crystal, space group, case, functional, remark, result, experiment
NbW8, "I4/mmm, #139", "(100) facet, 19.0 Å thick film", r2SCAN, -, surface energy γ 4.34 J/m^2, -
Mg2MnPd3, "P-3m1, #164", "(10-10) facet, 3.8 Å thick film", PBEsol, not the ground state, workfunction 4.06 eV, -
MgMn2P2O8F2, "P-1, #2", "neutral O vacancy (V_O) (site 4 of 4), cell size N_atoms = 30", r2SCAN, -, net spin magnetization integrated over the cell 0.000 μB; highest spin moment of any atom 3.635 μB, -
ScAl3C3, "P63/mmc, #194", -, r2SCAN, -, length of lattice vector a 3.346 Å; lattice constant c 16.72 Å, "a = 3.355, c = 16.776 Å (diffraction)"
Hg3Zn2Te5, "C2, #5", -, optB88-vdW, -, calculated bandgap 0.00 eV, -
Ti6ZnAs2, P-62m, -, HSE06, -, calculated bandgap 0.00 eV, -
Mg4SeO3, Pm-3m, -, PBEsol, -, ⟨ε∞⟩ 4.199; energy at which optical absorption first reaches 10 per micrometre 4.335 eV; R(589 nm) 13.79 %; RI at 589 nm 2.182; k at 589 nm 0.000; RI at 193 nm 2.417, -
Nb2CrFe3, "R-3m, #166", -, PBEsol, -, length of lattice vector a 4.819 Å; lattice constant c 11.25 Å, -
TaV3Te8, "R-3m, #166", -, rev-vdW-DF2, -, net magnetization 0.27 μB per atom, -
Au3Cu, "Pm-3m, #221", "Ga at the Cu position (Ga_Cu), 25% Ga-doped", r2SCAN, -, "near-Fermi-level density of states (DOS, window half-width ≈ 0.4 eV) 0.303 states/eV per atom", -
Co3IrSb4P4, P1, -, sX-LDA, -, calculated bandgap 0.00 eV, -
AuAl2, -, "(311)-oriented film, thickness ~13 Å, Ga replacing the outermost Al atoms", PBEsol, -, mean nearest-neighbour (NN) spacing 2.571 Å; vertical height h between the lowest and highest atoms 11.78 Å; substituent–host NN distance in the slab 2.560 Å, -